BiSn2Ga2 (space group I4/mmm) by PBEsol => bulk elastic modulus 55 GPa
(11-20) CoFeTi2Sb2 surface (space group R3m), d_slab = 4.1 Å by PBEsol => surface energy γ 1.71 J/m²
AlCu5Ni2 (space group Pbam), neutral Al_Ni defect, simulation box of 32 atoms by r2SCAN => mean outward relaxation of the nearest neighbours around the defect 0.031 Å, largest atomic shift in the host crystal 0.130 Å
(110) half-Heusler IrTiAs surface (space group F-43m), d_slab = 4.2 Å by PBEsol => ionization energy 4.08 eV
GaInAs2 (space group Cmmm) by BEEF-vdW => atomic volume 28.5 Å³ per atom
AuSbTe (space group C2/c) by HSE06 => lattice parameter a 12.00 Å, b lattice parameter 4.697 Å, c-axis lattice parameter 12.50 Å, crystal density 8.722 g/cm3, average distance from each atom to its closest neighbor 2.713 Å, angle β between the conventional lattice vectors a and c 105.1 degrees; vs experimental value: a = 11.947, b = 4.481, c = 12.335 Å (single crystal, single-crystal X-ray diffraction, on the paper's own axes)
Sn2NiMg (space group Cmmm), Co_Ni defect, 1 out of 9 by PBEsol => density of states N(E) averaged over approximately EF ± 0.4 eV 0.389 states/eV per atom
SnZnCs2TeSe3 (space group Cm) by HSE06 => isotropic shear modulus μ (Hill approximation) 9.40 GPa, VRH-averaged elastic modulus E 23.91 GPa, ΔH_mix relative to Cs2ZnSnTe4 (I-42m) and Cs2ZnSnSe4 (I-42m) 7.938 meV/atom, isotropic Poisson ratio (VRH) 0.272, longitudinal wave speed cL in a polycrystal 2.493 km/s, polycrystalline shear wave velocity 1.394 km/s
WNbSi3C5 (space group P3m1), neutral V_C defect (site 3 of 5), 40-atom host supercell, chemical potentials taken from the elemental phases by PBEsol => E_f 2.91 eV
(111) vacancy-ordered double perovskite rubidium hafnium chloride surface (space group Fm-3m), d_slab = 5.8 Å by HSE06 => ionization energy 7.90 eV
Ti2ZrSe6, neutral V_Ti defect in a sheet, simulation box of 27 atoms by r2SCAN+D3(BJ) (remark: doubtful) => electron affinity (EA) 5.23 eV
In9La2Ca (space group P4/mmm), neutral V_In defect (site 3 of 4), simulation box of 24 atoms by LDA => density of states N(E) averaged over approximately EF ± 0.4 eV 0.515 states/eV per atom